Task: estimate the DFT (PBEsol) result for orthorhombic GaSSe (space group Pmna) (remark: doubtful: it relaxed to a cell whose proportions differ from the given one's by over 8%).
Answer: effective mass of electrons 0.45 m_0

Q: What does DFT (PBEsol) give for orthorhombic GaV (space group Cmcm) (under biaxial strain of -0.75% in the (001) plane)?
A: The frequency of the lowest Γ-point optical mode (negative values denote imaginary frequencies) is 48.93 cm^-1.

Q: What does DFT (PBEsol) give for InGaF6 (space group R-3)?
A: The n$_{∞}$ (orientational average) is 1.534 and the birefringence Δn (n$_{e}$ − n$_{o}$) is 0.012.

Task: estimate the MVS result for cubic Mn$_{3}$Pt (space group Pm$\bar{3}$m) (biaxially strained by +3% in the (110) plane, cell otherwise fixed).
Answer: N(E) within ~0.2 eV of E$_{F}$ 0.826 states/eV per atom, mean Fermi velocity ⟨v$_{F}$⟩ 3.379 10⁵ m/s, spin polarisation of the electronic states near the Fermi level -43.56 % and largest local spin magnetic moment μ$_{spin}$ 3.546 μ_B
In experiments on Mn3Pt (Pm-3m), the ordered moment is 3 μB (for Mn, give or take 0.3, at 77 K, by neutron diffraction, on a powder).